DFT results

[Boltzmann equation in r2SCAN] MgO [P63/mmc], temperature: 300: κ_l,avg at room temperature (r²SCAN) = 25.2 W/m-K, lattice contribution to the thermal conductivity along the least conducting axis at room temperature, calculated by solving the BTE with the r²SCAN functional = 20.05 W/m-K, lattice thermal conductivity anisotropy ratio κ_max/κ_min at room temperature (BTE, r2SCAN) = 1.38, average relative linewidth ⟨Γ/ω⟩ at room temperature from the r2SCAN phonon Boltzmann equation = 0.80 %, off-diagonal share of the lattice thermal conductivity at room temperature from r2SCAN Boltzmann transport = 4.45 % [experiment: MgO (Fm-3m): thermal conductivity 60 W/(m K) (295 K)]
[Boltzmann equation in r2SCAN] RuBeGe [I4mm], temperature: 300 (remark: without scattering by electrons): κ_l,avg at room temperature (r²SCAN) = 22.5 W/m-K, lattice contribution to the thermal conductivity along the least conducting axis at room temperature, calculated by solving the BTE with the r²SCAN functional = 20.91 W/m-K, lattice thermal conductivity anisotropy ratio κ_max/κ_min at room temperature (BTE, r2SCAN) = 1.12
[Boltzmann equation in r2SCAN] B3 ZnO, temperature: 300: κ_l,avg at room temperature (r²SCAN) = 53.0 W/m-K, lattice contribution to the thermal conductivity along the least conducting axis at room temperature, calculated by solving the BTE with the r²SCAN functional = 53.00 W/m-K, lattice thermal conductivity anisotropy ratio κ_max/κ_min at room temperature (BTE, r2SCAN) = 1.00, average relative linewidth ⟨Γ/ω⟩ at room temperature from the r2SCAN phonon Boltzmann equation = 0.72 %, off-diagonal share of the lattice thermal conductivity at room temperature from r2SCAN Boltzmann transport = 0.50 % [experiment: ZnO (P63mc): thermal conductivity 60 W/(m K) (ceramic, 298 K, 0.5% porosity)]
[Boltzmann equation in r2SCAN] Sr2EuMgSi2O8 [P2_1/c], temperature: 300 (remark: without scattering by spins): κ_l,avg at room temperature (r²SCAN) = 1.47 W/m-K, lattice contribution to the thermal conductivity along the least conducting axis at room temperature, calculated by solving the BTE with the r²SCAN functional = 1.40 W/m-K, lattice thermal conductivity anisotropy ratio κ_max/κ_min at room temperature (BTE, r2SCAN) = 1.11
[Boltzmann equation in r2SCAN] MnGeO4 [Cmmm], temperature: 300 (remark: without scattering by spins): κ_l,avg at room temperature (r²SCAN) = 45.7 W/m-K, lattice contribution to the thermal conductivity along the least conducting axis at room temperature, calculated by solving the BTE with the r²SCAN functional = 32.30 W/m-K, lattice thermal conductivity anisotropy ratio κ_max/κ_min at room temperature (BTE, r2SCAN) = 2.02
[Boltzmann equation in r2SCAN] orthorhombic ZnGeN2 [Pna2_1], temperature: 300: κ_l,avg at room temperature (r²SCAN) = 65.2 W/m-K, lattice contribution to the thermal conductivity along the least conducting axis at room temperature, calculated by solving the BTE with the r²SCAN functional = 62.58 W/m-K, lattice thermal conductivity anisotropy ratio κ_max/κ_min at room temperature (BTE, r2SCAN) = 1.10, average relative linewidth ⟨Γ/ω⟩ at room temperature from the r2SCAN phonon Boltzmann equation = 0.70 %, off-diagonal share of the lattice thermal conductivity at room temperature from r2SCAN Boltzmann transport = 0.00 %
[Boltzmann equation in r2SCAN] VCr3Si [R3m], temperature: 300 (remark: without scattering by spins): κ_l,avg at room temperature (r²SCAN) = 59.4 W/m-K, lattice contribution to the thermal conductivity along the least conducting axis at room temperature, calculated by solving the BTE with the r²SCAN functional = 56.20 W/m-K, lattice thermal conductivity anisotropy ratio κ_max/κ_min at room temperature (BTE, r2SCAN) = 1.09
[Boltzmann equation in r2SCAN] gamma-SmB3O6, temperature: 300: κ_l,avg at room temperature (r²SCAN) = 7.3 W/m-K, lattice contribution to the thermal conductivity along the least conducting axis at room temperature, calculated by solving the BTE with the r²SCAN functional = 5.61 W/m-K, lattice thermal conductivity anisotropy ratio κ_max/κ_min at room temperature (BTE, r2SCAN) = 1.69, average relative linewidth ⟨Γ/ω⟩ at room temperature from the r2SCAN phonon Boltzmann equation = 0.87 %, off-diagonal share of the lattice thermal conductivity at room temperature from r2SCAN Boltzmann transport = 6.31 %